crystal	space group	case	functional	remark	result	observed
hafnium silicide Hf₅Si₃	#193	W_Si, substituted fraction x = 1/12	r2SCAN+SOC	-	electronic DOS in a window of about ±0.4 eV centered on the Fermi energy 0.543 states/eV per atom	-
Al1 Ge1 Te3	#162	atomically thin sheet, number of layers: 1	r2SCAN+D3(BJ)	-	ΔEf -0.2 eV atom⁻¹	-
barium lanthanum titanium oxide BaLaTi₂O₆	#123	-	MS1	-	electronic DOS in a window of about ±0.4 eV centered on the Fermi energy 0.279 states/eV per atom	-
Co3Ga3Ge	R-3m	neutral Co-on-Ge antisite, 28-atom cell	PBEsol+DMFT	-	largest long-lived d-shell local moment in the paramagnetic state 1.458 μB; maximum instantaneous local moment of a d shell 1.792 μB	-
calcium manganese phosphide Ca₅MnP₄	#8	-	HSE06	not the ground state	highest spin moment of any atom 4.385 μB	-
cadmium mercury sulfide CdHg₁₁S₁₂	#6	-	Stillinger-Weber (force field)	-	polycrystalline transverse sound velocity 1.848 km/s; θD from elastic constants 210.8 K	-
Mg-Au-Bi compound Mg₂Au₃Bi	#123	-	PBEsol	-	ΔEf -0.4 eV atom⁻¹	-
Ta-Nb-Mo-W compound TaNb₂Mo₂W	#12	-	r2SCAN	-	mass per unit volume 12.29 g cm⁻³; mean nearest-neighbor separation 2.764 Å; cell parameter a 5.607 Å; unit cell dimension b 9.017 Å; lattice parameter c 8.387 Å; ∠(a, c) of the conventional cell 108.9 degrees	-
Fe1 Mn2 Ni1 Pd7 Pt1	#8	-	PET-OMat-S (machine-learned potential)	-	bulk modulus B0 152 GPa	-
calcium indium oxide Ca₃InO	#221	Cd_Ca, substituted fraction x = 1/21	PBEsol	-	electronic DOS in a window of about ±0.4 eV centered on the Fermi energy 0.465 states/eV per atom	-
Ti-W-Mn compound TiW₂Mn	#216	(1 1 0) slab, t_film = 10.8 Å	optB86b-vdW	-	net magnetic moment μ 0.2 μ_B/atom	-
cesium iron fluoride CsFeF₄	#129	-	r2SCAN	not the ground state	cell parameter a 7.815 Å; lattice parameter c 6.490 Å	a = 7.787, c = 6.54 Å (phase II, diffraction)
cubic cadmium(II) sulfide	#216	-	PBEsol	-	bulk modulus B0 62 GPa	CdS (greenockite, P63mc): bulk modulus = 62.7 GPa (single crystal, 298 K, adiabatic)
Ge1 O8 Ti2 Zr1	#35	-	HISS	-	calculated direct band gap 4.107 eV	-
Au-Ag-In-Sn compound AuAg₂InSn	#42	-	LDA	-	electronic DOS in a window of about ±0.4 eV centered on the Fermi energy 0.370 states/eV per atom	-
Ba2ZnIn3Ga4	P-4m2	neutral Ga vacancy (site 1 of 3), 30-atom cell, from the pure elements	r2SCAN	-	defect formation enthalpy ΔHf 0.6 eV	-
Ge3 Ir4 Si1 Zr4	#6	-	SevenNet-0 (machine-learned potential)	-	ΔEf -0.9 eV atom⁻¹	-
Gd2S3-type scandium(III) oxide	-	-	r2SCAN	-	GH 81.54 GPa; VRH Young's modulus 212.7 GPa; VRH Poisson's ratio 0.304; longitudinal sound speed in the polycrystalline material 8.086 km/s; polycrystalline transverse sound velocity 4.287 km/s; θD from elastic constants 655.1 K	Sc2O3 (Ia-3): Poisson's ratio = 0.288 (polycrystal, 99.8% dense, ultrasonic pulse-echo), longitudinal speed of sound = 8.803 km/s (polycrystal, 99.8% dense, ultrasonic pulse-echo), transverse speed of sound = 4.801 km/s (polycrystal, 99.8% dense, ultrasonic pulse-echo); Sc2O3 (cubic, Ia-3): shear modulus = 90 GPa (293 K), Young's modulus = 220 GPa (293 K)
Cu2GeTe3	P1	neutral Ge vacancy (site 1 of 4), 24-atom cell, from the pure elements	HSE06	doubtful: it includes the strain energy of another functional's geometry	defect formation enthalpy ΔHf 1.8 eV	-
Ni-Cu compound NiCu₂	#164	(0001) slab, t_film = 6.1 Å	WC	-	electronic DOS in a window of about ±0.2 eV centered on the Fermi energy 0.688 states/eV per atom	-
lithium zinc silicide Li₂ZnSi	#164	Ga_Zn, substituted fraction x = 1/18	optB86b-vdW	-	electronic DOS in a window of about ±0.4 eV centered on the Fermi energy 0.087 states/eV per atom	-
Mo1 Se1 Te3 W1	#31	atomically thin sheet, layer count 2	r2SCAN+rVV10	-	electron effective mass 0.49 m_0	-
V-Cr-Mn compound VCr₂Mn	#216	(1 1 0) slab, t_film = 10.0 Å	r2SCAN	doubtful: the run may have ended in a false, metastable or unconverged electronic or spin state	net magnetic moment μ 0.9 μ_B/atom	-
(1 0 0) marcasite-type ruthenium dinitride surface	-	t_film = 4.1 Å	PBEsol	-	mean nearest-neighbor separation 1.426 Å; film thickness (nucleus to nucleus) 2.561 Å; minimum nearest-neighbour distance 1.223 Å	-